Computed values

gadolinium aluminate (space group R3̄c), neutral Gd-on-Al antisite (Gd_Al), 40-atom cell, from the pure elements by BEEF-vdW (remark: doubtful: it includes the strain energy of another functional's geometry) → defect formation energy 3.84 eV
AgSn₄Se₅ (space group I4/m), (110) surface plane, 13.0 Å film by r2SCAN-L → WF 4.53 eV
Ti2Al (space group I4/mmm), Zn substituting for Al, 1 in 9 by r2SCAN+SOC → substitution energy E_sub 0.30 eV
Li₂Ba₂SbBi (space group P6̄m2), (112̄0) surface plane, 7.4 Å film by PBEsol (remark: doubtful: the gap is so narrow that the bands may be crossed or inverted) → calculated minimum direct band gap 0.074 eV
Li5AgO4 (space group C2/m) by r²SCAN → volume per atom 10.1 A^3/atom
Sr₂SnI₆ (space group C2/m) by HSE06+D3 → a 19.74 Å, b 4.712 Å, c lattice constant 9.031 Å, mass density 4.225 g cm⁻³, ⟨dNN⟩ 3.237 Å, interaxial angle β in the conventional cell 99.07 °
SrMnNiGe₂ (space group I4̄m2) by HSE06 → density of states N(E) averaged over approximately EF ± 0.2 eV 0.325 states/eV per atom, spin polarisation of the electronic states near the Fermi level 29.51 %, maximum local spin moment 3.847 Bohr magnetons
ZrSHBr (space group R3m) by r2SCAN+D3(BJ)-ATM → heat of formation -1.51 eV per atom
KCaBiI₆ (space group P312) by PET-OMAD-S (machine-learned potential) → volume per atom 44.9 A^3/atom
CaLa₂Cu₂Al₇ (space group C2/m), neutral Ca-on-La antisite (Ca_La), 36-atom cell, from the pure elements by r²SCAN → defect formation energy 0.54 eV
Ca₂CdAsBi (space group Cmc2₁) by r2SCAN+D3(BJ)-ATM → volume per atom 28.1 A^3/atom
VRuCoGa (space group P4mm), (110) surface plane, 4.2 Å film by rev-vdW-DF2 → density of states N(E) averaged over approximately EF ± 0.2 eV 0.977 states/eV per atom, maximum local spin moment 0.000 Bohr magnetons
Pt₁₂AuSb₃ (space group P4/mmm) by r²SCAN → density of states N(E) averaged over approximately EF ± 0.4 eV 0.498 states/eV per atom
Cs₂AgCuBr₅Cl (space group I4mm) by LDA (remark: doubtful: it includes the strain energy of another functional's geometry) → heat of formation -1.22 eV per atom
PdGa₅ (space group I4/mcm), neutral Ga-on-Pd antisite (Ga_Pd), 24-atom cell by r²SCAN (remark: doubtful) → density of states N(E) averaged over approximately EF ± 0.4 eV 0.271 states/eV per atom
Zr₃O, slab cut parallel to the (101̄0) plane, about 8 Å thick, with S for the outermost O by PBEsol → WF 3.35 eV
Au₄Si (space group C222₁), (001) surface plane, 3.9 Å film by LDA (remark: doubtful) → WF 5.02 eV
SrCuSF (space group P4/nmm), (100) surface plane, 9.7 Å film by PBEsol → calculated minimum direct band gap 1.655 eV [measured: bulk SrCuSF (P4/nmm): band gap 3.1 eV]
Hf4AuS8 (space group I-4m2), neutral S vacancy (4-fold site), 26-atom cell, from the pure elements by PET-OMat-S (machine-learned potential) → defect formation energy 1.44 eV
GeSbSe (space group C2/m), sheet, 1 layer by vdW-DF3-opt1 → calculated minimum direct band gap 0.674 eV
Co₄Pt₃ (space group I4/mmm), (100) surface plane, 6.6 Å film by PBEsol → density of states N(E) averaged over approximately EF ± 0.2 eV 1.172 states/eV per atom, spin polarisation of the electronic states near the Fermi level -58.64 %, maximum local spin moment 1.996 Bohr magnetons
MgPbSnS₃ (space group P3m1), (112̄0) surface plane, 5.9 Å film by HISS → calculated minimum direct band gap 0.921 eV
Pt₃Au (space group Pmmm), (110) surface plane, 9.1 Å film by HSE06 → calculated VBM–CBM gap 0.00 eV
TiPtSi₂ (space group Pmn2₁), (010) surface plane, 11.1 Å film by PBEsol → calculated VBM–CBM gap 0.00 eV
trirutile-type MgBi₂O₆, Ni atom occupying a Bi lattice site (Ni_Bi), 1 in 8 by r²SCAN → substitution energy E_sub 3.05 eV
PdSnSe₂ (space group R3̄m), (112̄0) surface plane, 5.9 Å film by SCAN+rVV10 (remark: doubtful: it includes the strain energy of another functional's geometry) → E_surf 0.54 J/m^2
Pt₃In₄ (space group R3̄m), neutral interstitial Pt (Ptᵢ), 28-atom cell by rev-vdW-DF2 → density of states N(E) averaged over approximately EF ± 0.4 eV 0.418 states/eV per atom
TaWCo₉Cu (space group R3m), Ti atom occupying a Ta lattice site (Ti_Ta), 1 in 4 by r²SCAN (remark: doubtful) → substitution energy E_sub -0.51 eV
barium calcium tungstate (space group C2/m), (010) surface plane, 11.8 Å film by PBEsol → E_surf 0.97 J/m^2
IrIn₃ (space group Cmcm) by PBEsol (remark: without LO-TO splitting) → highest phonon wavenumber at q = 0 (without LO–TO splitting) 171 cm-1
In₂Ga₃P₂Sb₃ (space group Cm) by r2SCAN+D3(BJ)-ATM → volume per atom 27.0 A^3/atom
TaW2Mo5 (space group I4/mmm), neutral W-on-Ta antisite, 32-atom cell, from the pure elements by PBEsol → defect formation energy 0.52 eV